Calculated properties

## Pt2Mo-type MoNi2 (Immm, orthorhombic), -4.5% biaxial strain in the (001) plane
HSE06 results
wavenumber of the lowest-lying optical phonon at the Brillouin zone centre (negative if imaginary): 184.3 1/cm

## 27R-silicon carbide (R3m, rhombohedral), -1% uniaxial strain along [0001]
r2SCAN results
remark: without LO-TO splitting
ω_max(Γ): 979 1/cm
experiment: unstrained SiC (3-layer polytype, F-43m): highest zone-centre phonon = 795 cm⁻¹ (Raman)

## monoclinic CdZn3S2Te2 (Pm, monoclinic)
PBEsol results
reciprocal of the direction-averaged inverse hole effective mass: 0.199 m0
arithmetic mean of the Voigt and Reuss shear moduli: 23.70 GPa
VRH Young's modulus: 62.50 GPa
Poisson's ratio (Voigt–Reuss–Hill average): 0.318
longitudinal wave velocity of the polycrystalline aggregate: 4.112 km s⁻¹

## Ga4Al3N7 (R3m)
PET-OMat-S (machine-learned potential) results
enthalpy of formation: -0.55 eV atom⁻¹

## trigonal LaInAlGe2 (P3m1, trigonal)
HSE06 results
remark: without LO-TO splitting
ω_max(Γ): 232 1/cm

## tetragonal Rh5Ni (P4/mmm, tetragonal)
SevenNet-0 (machine-learned potential) results
remark: without LO-TO splitting
ω_max(Γ): 227 1/cm

## trigonal BaZrP2O8 (P-3m1, trigonal)
r2SCAN results
remark: without LO-TO splitting
ω_max(Γ): 1207 1/cm

## tetragonal Be2Hg2ZnS5 (I-4m2, tetragonal), -3.6% uniaxial strain along [110], other dimensions held
r2SCAN results
calculated E_gap: 1.42 eV

## monoclinic Al2Ga2TiO8 (C2/m, monoclinic)
r2SCAN+rVV10 results
remark: doubtful
reciprocal of the direction-averaged inverse hole effective mass: 3.483 m0

## R-niobium(V) oxide (C2/m, monoclinic), +2% uniaxial strain along [010], other dimensions held
r2SCAN results
calculated E_gap: 2.65 eV
experiment: unstrained Nb2O5 (phase not stated): band gap = 3.4 eV (approximate)

## monoclinic ordered Mo0.25W0.75O3 (Pm, monoclinic), +1.6% biaxial strain in the (001) plane
PBEsol results
wavenumber of the lowest-lying optical phonon at the Brillouin zone centre (negative if imaginary): -224.1 1/cm

## monoclinic Nb6Cr (C2/m, monoclinic)
optB86b-vdW results
D(E) averaged from about 0.2 eV below to about 0.2 eV above E_F: 1.274 states/eV per atom

## monoclinic CdMg3S2Te2 (Pm, monoclinic), -0.75% biaxial strain in the (001) plane
PBEsol results
remark: doubtful
average high-frequency dielectric constant: 5.608
long-wavelength index of refraction (isotropic average): 2.368

## tetragonal Ni5Au (P4/mmm, tetragonal)
PET-OMat-S (machine-learned potential) results
atomic volume: 12.0 Å³ per atom

## cubic CaLiYIn (F-43m, cubic)
PBEsol results
enthalpy of formation: -0.31 eV atom⁻¹

## HfNbNi (Ima2)
r2SCAN results
atomic volume: 16.5 Å³ per atom

## tetragonal Nb2Mo3 (I4/mmm, tetragonal)
r2SCAN results
remark: without LO-TO splitting
ω_max(Γ): 259 1/cm

## rhombohedral GeIn2S2Te2 (R3m, rhombohedral)
HSE06 results
calculated E_gap: 0.00 eV

## trigonal YGeTe3 (P-31m, trigonal)
rVV10 results
wavenumber of the lowest-lying optical phonon at the Brillouin zone centre (negative if imaginary): 34.75 1/cm

## trigonal FeMoAl (P-3m1, trigonal)
r2SCAN results
remark: not the ground state
atomic volume: 13.8 Å³ per atom

## L12-ordered Pt3Ni, +4.5% shear strain between [110] and [001]
r2SCAN+rVV10 results
remark: doubtful
net magnetization: 0.41 μB per atom

## rhombohedral CsAlC2O6 (R-3, rhombohedral)
PBEsol results
elastic constant C33: 71.04 GPa
elastic constant C44: 16.99 GPa
Poisson's ratio (Voigt–Reuss–Hill average): 0.281
longitudinal wave velocity of the polycrystalline aggregate: 5.474 km s⁻¹
transverse sound velocity v_t of the polycrystalline aggregate: 3.021 km s⁻¹
elastic-constant Debye temperature T_D: 426.0 K

## hexagonal BaPdO3 (P6_3/mmc, hexagonal)
vdW-DF-C09 results
energy per atom referenced to the P63mc structure: 2.93 meV per atom

## orthorhombic CrNb2CN2 (Immm, orthorhombic), -3% biaxial strain in the (010) plane
PET-OMat-S (machine-learned potential) results
maximum zone-centre phonon frequency ω_max of the modelled cell: 716.5 1/cm
total energy per atom referenced to zero strain: 30.28 meV per atom
mean in-plane stress σ_∥ (positive = tensile): -17.30 GPa

## NiAuSn4 (P4/mmm)
HISS results
D(E) averaged from about 0.4 eV below to about 0.4 eV above E_F: 0.337 states/eV per atom

## monoclinic CdHg4SeS2Te2 (Cm, monoclinic)
Stillinger-Weber (force field) results
incompressibility: 53 GPa

## cubic Co8N (Fm-3m, cubic)
LDA results
atomic volume: 9.6 Å³ per atom

## cubic MgSnF6 (magnesium hexafluorostannate) (Fm-3m, cubic), at 4 GPa
LC-ωPBE results
calculated direct gap E_g,dir: 13.78 eV

## trigonal TaWSe2Te2 (P3m1, trigonal), +0.5% biaxial strain in the (0001) plane
rVV10 results
atomic volume: 25.0 Å³ per atom

## cubic HfSi (hafnium monosilicide) (Fm-3m, cubic)
r2SCAN results
electron-phonon mass enhancement parameter λ: 0.212
electron mean free path at 300 K: 11.46 nm

## L12 VPd3
PBEsol+DMFT results
remark: not the ground state
largest lasting magnetic moment of any d shell in the paramagnetic regime: 1.741 Bohr magnetons
largest instantaneous d-electron local moment: 2.448 Bohr magnetons
quasiparticle mass enhancement 1/Z: 2.606

## rhombohedral TiNBr (titanium nitride bromide) (R-3m, rhombohedral)
DD-RSH-CAM results
calculated E_gap: 1.80 eV